Calculated properties

According to HSE06, tetragonal MgIrGa in I4mm, tetragonal ((001)-plane biaxial strain: +2%) (remark: without LO-TO splitting) has a highest optical phonon frequency at Γ of 330 1/cm.
According to r2SCAN, chalcopyrite magnesium silicon phosphide (under an applied pressure of 1.5 GPa) (remark: without LO-TO splitting) has a highest optical phonon frequency at Γ of 493 1/cm.
According to PBEsol, double perovskite Ba<sub>2</sub>ScTaO<sub>6</sub> in Fm-3m, cubic (remark: without LO-TO splitting) has a highest optical phonon frequency at Γ of 809 1/cm.
According to HSEsol, tetragonal RbIn<sub>4</sub> in I4/mmm, tetragonal (remark: without LO-TO splitting) has a highest optical phonon frequency at Γ of 162 1/cm.
According to HSE06, tetragonal BaMgAl in I4/mmm, tetragonal (uniaxial [110] strain of +2%, laterally clamped) (remark: without LO-TO splitting) has a highest optical phonon frequency at Γ of 278 1/cm.
According to PBEsol, tetragonal cupric oxide (CuO) in P4<sub>2</sub>/mmc, tetragonal (with the lattice vectors of AgO) (remark: without LO-TO splitting) has a highest optical phonon frequency at Γ of 338 1/cm. As measured, unstrained CuO (monoclinic tenorite, C2/c) has a highest zone-centre phonon of 633.5 cm⁻¹ (powder, in situ Raman).
At the r²SCAN+D3(BJ) level, monoclinic HfSnSSe<sub>3</sub> in Cm, monoclinic (remark: without LO-TO splitting) shows a highest optical phonon frequency at Γ of 300 1/cm.
At the r2SCAN level, Ni5SiAs in P4/mmm (+1% uniaxial strain along [001]) (remark: without LO-TO splitting) shows a highest optical phonon frequency at Γ of 327 1/cm.
At the PET-MAD-S 1.6+D3(BJ) (machine-learned potential) level, monoclinic BiRhCl<sub>6</sub> in C2, monoclinic (with the lattice vectors of BiRhBr<sub>6</sub>) (remark: without LO-TO splitting) shows a highest optical phonon frequency at Γ of 307 1/cm.
At the HSE06+D3(BJ) level, triclinic HgGaBr<sub>4</sub> in P-1, triclinic (remark: without LO-TO splitting) shows a highest optical phonon frequency at Γ of 301 1/cm.
According to r2SCAN, tetragonal CuAuZnGeSe<sub>4</sub> in I-4, tetragonal (with the lattice vectors of CuAuZnGeS<sub>4</sub>) (remark: without LO-TO splitting) has a highest optical phonon frequency at Γ of 306 1/cm.
At the r2SCAN level, monoclinic Ga<sub>3</sub>AlPSb<sub>3</sub> in Cm, monoclinic ((010)-plane biaxial strain: +2%) (remark: without LO-TO splitting) shows a highest optical phonon frequency at Γ of 364 1/cm.
At the PET-MAD-S 1.6 (machine-learned potential) level, trigonal Zn6SSeTe4 in P3m1 (remark: without LO-TO splitting) shows a highest optical phonon frequency at Γ of 309 1/cm.
According to PBEsol, tetragonal RhNi<sub>3</sub> in I4/mmm, tetragonal (remark: without LO-TO splitting) has a highest optical phonon frequency at Γ of 274 1/cm.
According to SevenNet-0 (machine-learned potential), altaite (lead telluride) (+1.2% strain applied along the [111] axis) (remark: without LO-TO splitting) has a highest optical phonon frequency at Γ of 48 1/cm. In the lab, unstrained PbTe (rock salt, Fm-3m) shows a highest zone-centre phonon of 18 cm⁻¹ (5 K, optical spectroscopy).
At the PBEsol level, GeInF5 in C2/c (remark: doubtful: it relaxed to a cell whose proportions differ from the given one's by over 8%; without LO-TO splitting) shows a highest optical phonon frequency at Γ of 540 1/cm.
At the HSE06 level, Pd2Cd3 in P-3m1 (remark: without LO-TO splitting) shows a highest optical phonon frequency at Γ of 173 1/cm.
At the CHGNet 0.3.0 (machine-learned potential) level, hexagonal Sn<sub>2</sub>ZnN in P6<sub>3</sub>/mmc, hexagonal (with the lattice vectors of Ti<sub>2</sub>ZnN) (remark: without LO-TO splitting) shows a highest optical phonon frequency at Γ of 341 1/cm.
According to MACE-MPA-0 (machine-learned potential), monoclinic In<sub>5</sub>GaN<sub>6</sub> in P2/m, monoclinic (remark: without LO-TO splitting) has a highest optical phonon frequency at Γ of 543 1/cm.
According to PBEsol, trigonal ZrSn<sub>2</sub>O<sub>6</sub> in P-31m, trigonal (remark: without LO-TO splitting) has a highest optical phonon frequency at Γ of 697 1/cm.
According to r2SCAN, MgCd3S3Se in P3m1 (at 3 GPa) (remark: without LO-TO splitting) has a highest optical phonon frequency at Γ of 338 1/cm.
According to r2SCAN, tetragonal Cs<sub>2</sub>SnClBr<sub>5</sub> in I4mm, tetragonal (with the lattice vectors of Cs<sub>2</sub>GeClBr<sub>5</sub>) (remark: without LO-TO splitting) has a highest optical phonon frequency at Γ of 273 1/cm.
At the PBEsol level, tetragonal Au<sub>2</sub>AgNiIn<sub>2</sub> in P-4m2, tetragonal (remark: without LO-TO splitting) shows a highest optical phonon frequency at Γ of 177 1/cm.
According to MACE-MPA-0 (machine-learned potential), rhombohedral NaAlSe<sub>2</sub> in R-3m, rhombohedral (remark: without LO-TO splitting) has a highest optical phonon frequency at Γ of 329 1/cm.
At the HSE06 level, orthorhombic VGa in Cmcm, orthorhombic ((001)-plane biaxial strain: +0.75%) (remark: without LO-TO splitting) shows a highest optical phonon frequency at Γ of 324 1/cm.
According to r2SCAN, hexagonal ZrAuZn<sub>4</sub> in P6/mmm, hexagonal ((11-20)-plane biaxial strain: -0.8%) (remark: without LO-TO splitting) has a highest optical phonon frequency at Γ of 228 1/cm.
According to PET-OMat-S (machine-learned potential), rhombohedral In<sub>4</sub>AlPAs<sub>4</sub> in R3m, rhombohedral (-3% strain applied along the [11-20] axis) (remark: without LO-TO splitting) has a highest optical phonon frequency at Γ of 344 1/cm.
According to PET-MAD-S 1.6 (machine-learned potential), trigonal Sn<sub>2</sub>Cd<sub>4</sub>SeTe<sub>5</sub> in P3m1, trigonal (with the lattice vectors of Sn<sub>2</sub>Ge<sub>4</sub>SeTe<sub>5</sub>) (remark: without LO-TO splitting) has a highest optical phonon frequency at Γ of 135 1/cm.
According to PBEsol, hexagonal yttrium fluorosulfide (YSF) in P6<sub>3</sub>mc, hexagonal (remark: without LO-TO splitting) has a highest optical phonon frequency at Γ of 333 1/cm.
According to PBEsol, cubic ZnZrIrNi in F-43m, cubic (with the lattice vectors of MgZrIrNi) (remark: without LO-TO splitting) has a highest optical phonon frequency at Γ of 198 1/cm.
According to r2SCAN, Na2Li2CaP2 in R-3m (-2.4% uniaxial strain along [1-100], other dimensions held) (remark: without LO-TO splitting) has a highest optical phonon frequency at Γ of 442 1/cm.
At the rev-vdW-DF2 level, 2H-tungsten disulfide in P6<sub>3</sub>/mmc, hexagonal (-4.5% strain applied along the [1-100] axis) (remark: without LO-TO splitting) shows a highest optical phonon frequency at Γ of 437 1/cm. Experimentally, WS2 (P63/mmc) has a highest zone-centre phonon of 438 cm⁻¹ (at 300 K, by infrared reflectance, on a pressed pellet).